How well do first-principles methods describe half-Heusler TiNiSn?

### Lattice constant a
| source | value | notes |
|---|---|---|
| hybrid DFT (HSE06) | 5.884 Å | calculated |
| DFT (LDA) | 5.811 Å | calculated |
| DFT (r2SCAN) | 5.906 Å | calculated |
| vdW-DF-cx | 5.88 Å | calculated |
| PBE0 | 5.881 Å | calculated |
| revPBE+D3 | 5.851 Å | calculated |
| B3LYP | 5.954 Å | calculated |
| optB88-vdW | 5.935 Å | calculated |
| r2SCANh | 5.885 Å | calculated |
| DFT-PBEsol | 5.869 Å | calculated |
| LAK | 5.996 Å | calculated |
| vdW-DF3-opt2 | 5.906 Å | calculated |
| DFT-PBE | 5.949 Å | calculated |
| BLYP | 6.034 Å | calculated |
| lab | 5.93 Å | half-Heusler, MgAgAs type |
| lab | 5.937 Å | diffraction |

### Shear modulus
| source | value | notes |
|---|---|---|
| DFT-PBE | 67.99 GPa | calculated |
| vdW-DF-cx | 73 GPa | calculated |
| PBE0 | 78.4 GPa | calculated |
| DFT (LDA) | 78.1 GPa | calculated |
| DFT (r2SCAN) | 77 GPa | calculated |
| AM05 | 75.2 GPa | calculated |
| DFT-PBEsol | 73.94 GPa | calculated |
| B3LYP | 68 GPa | calculated |
| r2SCAN+D3 | 79.3 GPa | calculated |
| rev-vdW-DF2 | 69.6 GPa | calculated |
| PBE+D3 | 73.9 GPa | calculated |
| hybrid DFT (HSE06) | 77 GPa | calculated |
| PW91 | 66.35 GPa | calculated |
| r2SCAN+D4 | 77.9 GPa | calculated |
| lab | 67.5 GPa | half-Heusler, isotropic polycrystal, printed as c44, RUS |

### Density
| source | value | notes |
|---|---|---|
| DFT-PBEsol | 7.402 g/cm³ | calculated |
| r2SCAN+rVV10 | 7.33 g/cm³ | calculated |
| DFT-PBE | 7.108 g/cm³ | calculated |
| DFT (r2SCAN) | 7.27 g/cm³ | calculated |
| hybrid DFT (HSE06) | 7.35 g/cm³ | calculated |
| lab | 7.14 g/cm³ | AgAsMg type, powder, X-ray density |